DFT results

- ordered Hf$_{0.25}$Ti$_{0.75}$O$_2$ (space group No. 3): PBEsol cell volume per atom 11 Å³/atom
- scandium tantalum niobium oxide (Sc$_2$TaNbO$_8$) (space group No. 1): PBEsol cell volume per atom 12 Å³/atom
- Cr2Tl (space group I4/mmm), +1.5% biaxial strain in the (001) plane: PET-MAD-S 1.6 (machine-learned potential) cell volume per atom 15 Å³/atom
- lanthanum yttrium oxide (La$_3$YO$_6$) (space group No. 8): PBEsol cell volume per atom 15 Å³/atom
- rock salt titanium(III) nitride: LDA cell volume per atom 9 Å³/atom [experiment: volume 9.51 Å³/atom (diffraction)]
- BaGaBO$_3$F$_2$ (space group No. 190): PBEsol cell volume per atom 12 Å³/atom [experiment: BaGaBO3F2 (P63/m): volume 12.54 Å³/atom (diffraction)]
- Hf$_2$CN (space group No. 166), uniaxially strained by -0.5% along [100]: PBE cell volume per atom 12 Å³/atom
- ordered PbGe$_{0.5}$Sn$_{0.5}$ (space group No. 156): PBEsol cell volume per atom 34 Å³/atom
- intermetallic NaGa$_4$ (space group No. 139), (001)-plane biaxial strain: -3.6%: PBE+D3(BJ) cell volume per atom 19 Å³/atom [experiment: unstrained NaGa4 (I4/mmm): volume 20.17 Å³/atom (diffraction)]
- lanthanum lead titanium oxide (La$_2$PbTiO$_6$) (space group No. 87): MACE-MPA-0 (machine-learned potential) cell volume per atom 15 Å³/atom
- yttrium scandium niobium oxide (YScNb$_2$O$_8$) (space group No. 3): MACE-MPA-0 (machine-learned potential) cell volume per atom 13 Å³/atom
- Mg$_2$SiO$_4$ (dimagnesium silicate) (space group No. 139), P = 10 GPa: rigid-ion Morse (force field) cell volume per atom 9 Å³/atom [experiment: Mg2SiO4 (Pnma) at ambient pressure: volume 10.37 Å³/atom (diffraction)]
- intermetallic AgCuCoSn (space group No. 216), P = 2.5 GPa: SevenNet-0 (machine-learned potential) cell volume per atom 15 Å³/atom
- iron carbide (Fe$_3$C$_4$) (space group No. 227): PBEsol cell volume per atom 9 Å³/atom
- B20 chromium monosilicide, (001)-plane biaxial strain: +1%: PBEsol cell volume per atom 12 Å³/atom [experiment: unstrained CrSi (P213): volume 12.33 Å³/atom (diffraction)]
- TaNb2C3 (space group I4/mmm): SevenNet-l3i5 (machine-learned potential) cell volume per atom 11 Å³/atom
- ordered Hf$_{0.5}$Ti$_{0.5}$O$_2$ (space group No. 8): PBEsol cell volume per atom 13 Å³/atom
- molybdenum chromium arsenide (MoCrAs$_4$) (space group No. 3): PBEsol cell volume per atom 18 Å³/atom
- titanium tantalum vanadium carbide (TiTa$_2$V$_5$C$_4$) (space group No. 156), (0001)-plane biaxial strain: -4.5%: MACE-MPA-0 (machine-learned potential) cell volume per atom 11 Å³/atom
- CoSi (space group P63/mmc): GFN1-xTB (tight binding) cell volume per atom 16 Å³/atom
- ordered W$_{0.75}$Mo$_{0.25}$O$_3$ (space group No. 75), (001)-plane biaxial strain: -2%: PET-OMAD-S (machine-learned potential) cell volume per atom 13 Å³/atom
- CoNi4Si10 (space group R-3m), -2% uniaxial strain along [0001]: PBE cell volume per atom 13 Å³/atom
- Sn$_2$CGe (space group No. 160): MACE-MPA-0 (machine-learned potential) cell volume per atom 22 Å³/atom
- gallium aluminum phosphide (Ga$_5$AlP$_6$) (space group No. 21), (001)-plane biaxial strain: -2.4%: PBEsol cell volume per atom 20 Å³/atom
- ordered GaP$_{0.5}$As$_{0.5}$ (space group No. 8), uniaxially strained by +0.8% along [001]: PBEsol cell volume per atom 21 Å³/atom
- magnesium tin hydride (MgSnH$_3$) (space group No. 63): PBEsol cell volume per atom 12 Å³/atom
- ordered BiTe$_{0.25}$Se$_{0.75}$ (space group No. 166), (0001)-plane biaxial strain: -1%: PET-MAD-S 1.6 (machine-learned potential) cell volume per atom 30 Å³/atom
- strontium tin titanium oxide (SrSnTi$_2$O$_6$) (space group No. 99): PBE+U cell volume per atom 13 Å³/atom
- GaInO3 (space group C2/m): SevenNet-0 (machine-learned potential) cell volume per atom 12 Å³/atom [experiment: GaInO3 (P63/mmc): volume 11.42 Å³/atom (diffraction)]
- Rb2NaSbCl6 (space group Fm-3m): r2SCAN cell volume per atom 30 Å³/atom
- In$_2$Ga$_2$As$_3$Sb (space group No. 160), uniaxially strained by +1.5% along [0001]: PBEsol cell volume per atom 27 Å³/atom
- rock-salt NaBr (space group Fm-3m), +1% uniaxial strain along [001]: PBEsol+D3(BJ) cell volume per atom 25 Å³/atom [experiment: unstrained NaBr (Fm-3m): volume 26.64 Å³/atom (diffraction)]